First-principles data

1. Pd₂CuZn in C2/m, No. 12: LDA (VWN) DOS near E_F (about ±0.2 eV) 0.435 states/eV per atom, mean magnitude of the group velocity on the Fermi surface 6.727 10⁵ m/s
2. CdGaSbTe in R3m, No. 160: LDA Hill-averaged shear modulus G_H 22.84 GPa, VRH-averaged elastic modulus E 59.41 GPa, single-crystal elastic constant C11 81.98 GPa, single-crystal elastic constant C12 32.54 GPa, single-crystal elastic constant C13 30.28 GPa, single-crystal elastic constant C33 97.59 GPa
3. Al₃P₂Sb in P3m1, No. 156, -2.4% [112̄0] uniaxial strain: r2SCAN a-axis length 4.027 angstrom, unit cell dimension c 9.963 angstrom, mass per unit volume 3.192 g/cc, mean nearest-neighbour (NN) spacing 2.408 angstrom, shortest center-to-vertex distance in the Sb coordination polyhedron 2.557 angstrom, largest Sb–ligand distance in the first coordination shell 2.652 angstrom
4. YIn2Te2S2 in Cm: r2SCAN lowest zone-center optical phonon frequency (negative if imaginary) 14.76 1/cm
5. SiAsS in P1̄, No. 2: r2SCAN+D3(BJ) E_form -0.40 eV per atom
6. LiCo₂GaS₄ in I4̄2m, No. 121: HSE06 V/N 19.6 Å³ per atom
7. Pb₄CdS₃Se₂ in I4mm, No. 107: PBEsol E_form -0.53 eV per atom
8. MgZr₂Ti in P4/mmm, No. 123: PBEsol Θ_D (elastic) 327.4 K
9. YPd2As2 in P-3m1: PET-OMat-S (machine-learned potential) K_0 93 GPa
10. Ti₆ZnSn in Pm3̄, No. 200: HSE06 K_0 122 GPa
11. Hf2C in P-31m, on the lattice of Nb2C: r2SCAN lowest zone-center optical phonon frequency (negative if imaginary) 64.74 1/cm
12. CoPtCu in P4/nmm, No. 129: EAM (force field) lowest zone-center optical phonon frequency (negative if imaginary) 61.57 1/cm
13. Cs₂PbZn₂O₄ in C2/m, No. 12: PBEsol V/N 18.4 Å³ per atom
14. Be₂CdZn₂S₅ in R3m, No. 160: M06-SX calculated lowest direct band-gap energy E_dir 3.411 eV
15. rhombohedral Sb₂Te₃, +2.4% [112̄0]/[0001] shear strain: BEEF-vdW (remark: without LO-TO splitting) highest-frequency Γ mode without LO–TO splitting 162 1/cm; vs experimental value: unstrained Sb2Te3 (rhombohedral, R-3m): highest zone-centre phonon 165 cm⁻¹ (Raman spectroscopy)
16. CaCl2 in Fm-3m: PET-OMAD-S (machine-learned potential) V/N 24.2 Å³ per atom; vs experimental value: CaCl2 (Pnnm): volume 28.09 Å³/atom (diffraction)
17. Ta₇Pt in I4/mmm, No. 139, under uniaxial strain of -1.5% in the [100] direction, other dimensions fixed: EAM (force field) lowest zone-center optical phonon frequency (negative if imaginary) 81.72 1/cm
18. BaNi in P6₃/mmc, No. 194: PBEsol+DMFT largest paramagnetic-state d-shell local moment at long times 0.123 Bohr magnetons, maximum short-time (τ = 0) d-shell moment 0.900 Bohr magnetons, effective mass enhancement 1.403
19. BeO in F-43m, +1.5% biaxial strain in the (001) plane: WC strain energy 3.252 meV per atom, mean in-plane normal stress in the tension-positive convention 4.939 GPa
20. ordered HgSnAs₁.₅Sb₀.₅ in C2, No. 5: MACE-MPA-0 (machine-learned potential) Hill-averaged shear modulus G_H 11.05 GPa, VRH-averaged elastic modulus E 29.82 GPa, Poisson's ratio from the Hill-averaged bulk and shear moduli 0.350, polycrystalline longitudinal elastic wave velocity v_l 2.686 km s⁻¹, isotropic aggregate V_S 1.292 km s⁻¹, Θ_D (elastic) 137.8 K
21. Ga3AlInBi3Sb2 in P1: PBEsol+D3(BJ) calculated band-gap energy 0.00 eV
22. LiInRuH₆ in P312, No. 149: r2SCAN lowest zone-center optical phonon frequency (negative if imaginary) 81.59 1/cm, mean clamped-ion dielectric constant 4.928, directionally averaged long-wavelength refractive index 2.220, Δn (n_e − n_o) -0.516
23. Cd6SeS5 in P-62m: PBEsol lowest zone-center optical phonon frequency (negative if imaginary) 54.97 1/cm
24. La₂AsSe in P4/mmm, No. 123: LDA single-crystal elastic constant C13 20.77 GPa, single-crystal elastic constant C33 206.6 GPa, single-crystal elastic constant C44 27.66 GPa, Poisson's ratio from the Hill-averaged bulk and shear moduli 0.265, polycrystalline longitudinal elastic wave velocity v_l 4.658 km s⁻¹, isotropic aggregate V_S 2.635 km s⁻¹
25. TiTaW₄ in Cmmm, No. 65: RPA@r2SCAN E_form -0.07 eV per atom
26. LaCuAs in P63/mmc: optPBE-vdW lowest zone-center optical phonon frequency (negative if imaginary) 77.82 1/cm
27. Mg2CdHgSe4 in I-4: PBEsol+D3 V/N 26.8 Å³ per atom
28. RuGa₃ in P4₂/mnm, No. 136: r2SCAN calculated band-gap energy 0.58 eV
29. Sb2Se2Te in R-3m, -1% uniaxial strain along [11-20]: PET-OMat-S+D3(BJ) (machine-learned potential) V/N 28.1 Å³ per atom; vs experimental value: unstrained Sb2Se2Te (R3m): volume 28.79 Å³/atom (diffraction)
30. HfRuAl₂ in F4̄3m, No. 216: LDA Hill-averaged shear modulus G_H 37.54 GPa, VRH-averaged elastic modulus E 105.0 GPa, single-crystal elastic constant C11 179.2 GPa, single-crystal elastic constant C12 170.7 GPa, single-crystal elastic constant C44 105.5 GPa, Poisson's ratio from the Hill-averaged bulk and shear moduli 0.399
31. BaCdS₂ in R3̄m, No. 166: PBEsol m_e* 0.38 m₀
32. VFe₂Ga in Fm3̄m, No. 225: PBEsol DOS near E_F (about ±0.2 eV) 0.152 states/eV per atom, mean magnitude of the group velocity on the Fermi surface 2.173 10⁵ m/s, Hill-averaged shear modulus G_H 133.3 GPa, VRH-averaged elastic modulus E 339.1 GPa, single-crystal elastic constant C11 412.6 GPa, single-crystal elastic constant C12 165.9 GPa